Compound; Space group; System; Functional; Volume per atom [Å3/atom]; observed
PtVO4; Cmmm; -; r2SCAN+U; 10.4; -
Ca5Cu2N4; P4/ncc; -; r2SCAN; 17.8; -
boron subphosphide (B₆P); R3̄m, No. 166; -; r2SCAN; 8.7; -
Ru2SeS3; P21; -; r2SCAN+rVV10; 15.5; -
CdI2-type vanadium diiodide; -; -; r2SCAN+rVV10; 31.9; -
NaCu7Ga8O16; C2/m; -; r2SCANh; 11.0; -
Sr₂FeCrAsO₃; P4/nmm, No. 129; -; r2SCAN; 15.3; -
Bi2MgHfO6; R3; -; r2SCAN; 13.6; -
Cd₈Ga₇SbP₈S₈; P1, No. 1; -; r2SCANh; 23.0; -
NdMn₁₂; I4̄m2, No. 119; -; r2SCAN; 16.5; NdMn12 (I4/mmm): volume 13.87 Å³/atom (diffraction)
half-Heusler ScPdSb; -; -; r2SCAN; 21.3; -
Ag₃TaSe₄; P4̄3m, No. 215; -; r2SCAN; 30.2; -
Sb4Te3; R-3m; -; r2SCAN+rVV10; 32.2; volume 31.50 Å³/atom (293 K, diffraction)
Bi₈MnSb₃S₁₆Br₄; P1̄, No. 2; -; r2SCAN+rVV10; 24.2; -
scheelite-type BaWO4; I41/a; -; HSE06+D3; 16.4; -
skippenite (Bi2TeSe2); R-3m; -; r2SCAN+rVV10; 30.9; volume 29.43 Å³/atom (diffraction)
Ba₄VN₄; P1̄, No. 2; -; r2SCAN+rVV10; 22.2; -
SrScBi; I4/mmm, No. 139; -; r2SCAN+rVV10; 31.4; -
Pb15CuS48; Cm; -; r2SCAN+rVV10; 25.7; -
In₃₁TiN₃₂; Pm3̄m, No. 221; -; r2SCANh; 12.5; -
copper diphosphide (CuP₂); P2₁/c, No. 14; no spin; r2SCAN; 16.0; CuP2 (P21/c): volume 16.14 Å³/atom (diffraction)
Mg₃₁Ru₃₂BiP₃₂; Cm, No. 8; -; PBEsol; 14.6; -
TiV2N3; Immm; -; r2SCAN; 9.2; -
DyTaC₂; R3̄m, No. 166; -; r2SCAN; 13.1; -